When L10 NiPt in P4/mmm (-1.2% biaxial strain in the (100) plane) is calculated with r2SCAN-L, the density of states within about 0.2 eV of the Fermi level is 1.165 states/eV per atom, the mean Fermi velocity is 3.686 10⁵ m/s, the spin polarisation near the Fermi level is -55.34 %, the largest spin moment on one atom is 0.765 μB, the energy relative to the unstrained cell is 4.518 meV/atom and the mean in-plane stress, positive in tension is -4.030 GPa. Experimentally, unstrained Ni0.5Pt0.5 (alloy, Fm-3m) has an ordered moment of 0.28 μB (for Ni, magnetic diffuse neutron scattering).